With r2SCAN+rVV10, we obtain for thorium diarsenide (ThAs2) [I4/mmm] an atomic volume of 23.9 Å³/atom. Measurements on ThAs2 (P4/nmm) find a volume of 23.86 Å³/atom (diffraction).
With r²SCAN, we obtain for LaNi2Sn2 intermetallic [P4/nmm] a Fermi velocity (RMS average) of 4.83 10⁵ m/s.